r²SCAN gives ScZn3InO6 (R3m) a formation energy from the elements of -2.1 eV/atom. HSE06 gives BaNi<sub>3</sub>Cu<sub>2</sub> (P6/mmm) a frequency of the lowest Γ-point optical mode (negative values denote imaginary frequencies) of 51.19 cm-1. PBEsol+SOC gives Ti<sub>3</sub>Zn<sub>2</sub>Ga (P4/mmm) a density of states within about 0.2 eV of the Fermi energy of 0.984 states/eV per atom. When CaMn2P2 (P-3m1) is measured, the ordered moment is 4.2 μB (for Mn, give or take 0.5, at a low temperature, by neutron diffraction, on a single crystal). r²SCAN+SOC gives CaMn<sub>2</sub>P<sub>2</sub> (P-3m1) (-1.5% axial strain in the [0001] direction) a density of states within about 0.2 eV of the Fermi energy of 0.642 states/eV per atom, a maximum atom-resolved spin moment of 2.997 μB and a maximum magnitude of the site-projected orbital moment of 0.006 μB. r²SCAN predicts that Zr2CoSi2 (C2/m) (+0.8% uniaxial strain along [010]) has a unit-cell edge length a of 9.888 angstrom, a length of lattice vector b of 3.901 angstrom, a cell length c of 9.422 angstrom, a theoretical density of 6.198 g/cm3, a mean distance to the closest neighbouring atom of 2.467 angstrom and a shortest bond length from Co to its first coordination sphere of 2.262 angstrom. HSE06 gives W5Mo4 (C2/m) a formation energy from the elements of 0.0 eV/atom. Experiment gives unstrained BaTiO3 (tetragonal perovskite) a band gap of 3.2 eV (approximate value). r²SCANh gives rhombohedral BaTiO3 (R3m) (+2.4% biaxial strain in the (0001) plane, other dimensions held) a computed energy band gap of 3.9 eV. LDA predicts that PtAu<sub>2</sub>In (I-4m2) has a computed energy band gap of 0.0 eV. In experiments on GaAs0.25P0.75 (alloy, F-43m), the band gap is 2.12 eV (300 K, indirect, single-crystal epitaxial film, optical measurement). r²SCAN predicts that ordered GaAs<sub>0.25</sub>P<sub>0.75</sub> (Cm) has a computed energy band gap of 1.5 eV. HSE06 gives SrCO<sub>3</sub> (Imm2) (lattice fixed to that of BaCO<sub>3</sub>) a computed minimum direct band gap of 5.853 eV. HSE06 gives ordered Ba<sub>0.5</sub>Sr<sub>0.5</sub>PbO<sub>2</sub> (Cmmm) a theoretical density of 7.976 g/cm3, a mean distance to the closest neighbouring atom of 2.598 angstrom, a unit-cell edge length a of 7.486 angstrom, a length of lattice vector b of 10.49 angstrom, a cell length c of 3.731 angstrom and a Ba–neighbour distance averaged over the 6 closest atoms of 2.694 angstrom. HSE06 gives AuAlS<sub>2</sub> (I-42d) a computed minimum direct band gap of 1.934 eV and a harmonic mean of the directional hole effective masses of 0.778 m_0. PET-OMAD-S (machine-learned potential) predicts that Hf<sub>2</sub>Pt<sub>2</sub>AlSb (I-42d) (remark: without LO-TO splitting) has a highest Γ-point phonon frequency of 313 cm-1. HSE06 gives TiRhPdAg (Pmmm) (lattice fixed to that of ZrRhPdAg) a density of states within about 0.2 eV of the Fermi energy of 0.217 states/eV per atom and a Fermi velocity averaged over the Fermi surface of 3.968 10⁵ m/s. r²SCAN gives VRh<sub>2</sub>Pt (P4/mmm) (remark: doubtful: the average over energy may be far from the value at the Fermi level itself, and can even change the other way) a density of states within about 0.2 eV of the Fermi energy of 0.896 states/eV per atom. r²SCAN gives HfVSi (P4/nmm) a density of states within about 0.2 eV of the Fermi energy of 0.418 states/eV per atom, an unscreened plasma energy averaged over polarisation directions of 3.827 eV, a Drude ħω_p (ab-plane component) of 4.255 eV, a Drude plasma frequency for light polarized along c of 2.779 eV, a bulk resistivity × MFP, directional mean of 16.89 10⁻¹⁶ Ω m² and an in-plane ρ<sub>0</sub> × λ (⊥ c) of 13.66 10⁻¹⁶ Ω m².